Calculated properties

| compound | space group | expt. | functional | V/N [A^3/atom] |
|---|---|---|---|---|
| Al3BP4 | P-43m | - | PET-OMat-S (machine-learned potential) | 18 |
| AlInGa4N6 | Cm | - | GGA-PBE | 12 |
| YKO2 | R-3m | - | MACE-MPA-0 (machine-learned potential) | 17 |
| Cr2Nb5TiC4 | Pm | - | GGA-PBEsol | 13 |
| TiNiGeV | Pmn21 | - | GGA-PBEsol | 13 |
| Sn2CaSrO6 | I-42m | - | rigid-ion Morse (force field) | 13 |
| Ti2Sc2O7 | C2/m | - | GGA-PBEsol | 13 |
| HfTa2C3 | P-3m1 | - | SevenNet-0 (machine-learned potential) | 12 |
| CdLi2Na4Cl8 | I4/mmm | - | SevenNet-0+D3(BJ) (machine-learned potential) | 21 |
| BiSbI6 | R3 | - | PBE+D3(BJ) | 41 |
| ZnF2 (zinc fluoride) | Fm-3m | ZnF2 (P42/mnm): volume = 11.56 Å³/atom (diffraction) | GGA-PBEsol | 10 |
| Ga3AsP2 | Cc | - | PBEsol+D3 | 21 |
| AgSb3 | Pm-3m | - | GGA-PBE | 26 |
| zinc-blende SiGe | F-43m | - | GGA-PBE | 22 |
| TiSn2SiO8 | P3m1 | - | GGA-PBEsol | 24 |
| Zn3Cd2S3Te2 | R3m | - | PET-OMat-S (machine-learned potential) | 26 |